First-principles data

ZnPd2V (space group P4/mmm) was studied in r²SCAN (remark: without LO-TO splitting), where its highest-frequency Γ mode without LO–TO splitting equals 269 cm⁻¹.
InSc2YN (space group P4/mmm) was studied in PET-OMAD-S (machine-learned potential), where its Voigt–Reuss–Hill shear modulus equals 72.89 GPa, its Young's modulus (Voigt–Reuss–Hill average) equals 176.2 GPa, its c11 equals 191.8 GPa, its c12 equals 72.86 GPa, its c13 equals 41.28 GPa and its c33 equals 212.1 GPa.
Within LDA, K2RbBiF6 (space group R3) (remark: doubtful: it includes the strain energy of another functional's geometry) is found to have a Rb3BiF6–K3BiF6 mixing energy (R3 endmembers as reference) of 1.563 meV atom⁻¹.
Zn3AuAg2 (space group R-3m) was studied in PBEsol, where its average DOS within approximately ±0.2 eV of the Fermi level equals 0.286 states/eV per atom, its intraband plasma frequency ωp (isotropic average) equals 7.024 eV, its ωp (basal plane) equals 7.011 eV, its directionally averaged resistivity–mean free path product equals 10.40 10⁻¹⁶ Ω m², its basal-plane ρλ equals 10.17 10⁻¹⁶ Ω m² and its ρλ along the c-axis equals 10.88 10⁻¹⁶ Ω m².
Within r²SCAN, Sn5Ge2Si3 (space group R3m) is found to have a unit-cell edge length a of 4.268 Å, a lattice parameter c of 53.12 Å, a density of 4.892 g/cc and a nearest-neighbor distance averaged over all atoms of 2.587 Å.
Within LAK, AlInN2 (space group P3m1) (uniaxial strain ε = +0.5% along [0001]) is found to have a reciprocal of the direction-averaged inverse hole effective mass of 0.531 mₑ, an E(ε) − E(0) of 0.273 meV atom⁻¹ and a uniaxial stress σ (positive in tension) of 1.521 GPa.
C49 HfSi2 (space group Cmcm) (+1.5% biaxial strain in the (010) plane, other dimensions held) was studied in rev-vdW-DF2, where its average DOS within approximately ±0.2 eV of the Fermi level equals 0.273 states/eV per atom.
Within r2SCAN+D3(BJ)-ATM, CaSiTeO6 (space group P-6c2) is found to have a formation energy of -2.34 eV per atom.
Within r²SCAN, CaLaCu4 (space group Imm2) (on the lattice of CaLaAu4) is found to have an average DOS within approximately ±0.2 eV of the Fermi level of 0.572 states/eV per atom.
Fe6TiTa3Sc2 (space group I4mm) was studied in PBEsol, where its average volume per atom equals 13.8 Å³ per atom.
HfMgN2 (space group R-3m) (pressure: 10 GPa) was studied in SevenNet-l3i5 (machine-learned potential), where its average volume per atom equals 10.9 Å³ per atom.
Cu2LaCaAs2 (space group P-3m1) was studied in optB88-vdW (remark: doubtful: the average over energy may be far from the value at the Fermi level itself, and can even change the other way), where its average DOS within approximately ±0.2 eV of the Fermi level equals 0.334 states/eV per atom.
ZrScSi2Sb2 (space group P4mm) was studied in PET-MAD-S 1.6 (machine-learned potential), where its compression modulus equals 90 GPa.
Measurements on unstrained FeBiO3 (perovskite, R3c) find an ordered moment of 3.7 μB (for Fe, neutron diffraction). Within r2SCAN+rVV10, rhombohedral FeBiO3 ((10-10) biaxial strain, ε = -2%) is found to have a highest spin moment of any atom of 3.857 μ_B, an E(ε) − E(0) of 5.042 meV atom⁻¹ and an average of the two in-plane principal stresses (tension taken as positive) of -3.424 GPa.
Experiment gives unstrained WN (P-6m2) a volume of 10.23 Å³/atom (diffraction). NbO-type WN ((001) biaxial strain, ε = -1%) was studied in OFR2, where its average volume per atom equals 11.3 Å³ per atom.
Ni2Nb3 (space group I4/mmm) (constrained to the Nb3Pd2 lattice) was studied in PET-OMat-S (machine-learned potential) (remark: without LO-TO splitting), where its highest-frequency Γ mode without LO–TO splitting equals 165 cm⁻¹.
Within LDA, Ga3Co6NbTi2 (space group Immm) (remark: doubtful: it includes the strain energy of another functional's geometry) is found to have a formation energy of -0.51 eV per atom.
ScSrBaSbO6 (space group F-43m) was studied in r²SCAN, where its average volume per atom equals 13.5 Å³ per atom.
Within r²SCAN, GaBP2 (space group P-4m2) (uniaxial strain ε = -0.5% along [001]) is found to have a unit-cell edge length a of 3.493 Å, a lattice parameter c of 5.118 Å, a density of 3.790 g/cc, a nearest-neighbor distance averaged over all atoms of 2.112 Å, a shortest bond length from Ga to its first coordination sphere of 2.289 Å and a maximum first-shell bond length around gallium of 2.289 Å.
Within SevenNet-l3i5 (machine-learned potential), MnTiBa2Se6 (space group P-3m1) ((0001) biaxial strain, ε = +1.5%) (remark: not the ground state) is found to have an average volume per atom of 26.5 Å³ per atom.
Within HSE06, AuMoTiHf (space group P4mm) is found to have a formation energy of -0.34 eV per atom.
Within PET-OMat-S (machine-learned potential), TaPd2Ni (space group P4/mmm) (-1.2% biaxial strain in the (001) plane) is found to have an average volume per atom of 14.5 Å³ per atom.
MnFeF6 (space group R-3) was studied in PBEsol (remark: not the ground state; without LO-TO splitting), where its highest-frequency Γ mode without LO–TO splitting equals 525 cm⁻¹.
BaSrAuAs (space group F-43m) (on the lattice of BaSrAuSb) was studied in PBEsol, where its theoretical lowest direct bandgap equals 0.816 eV.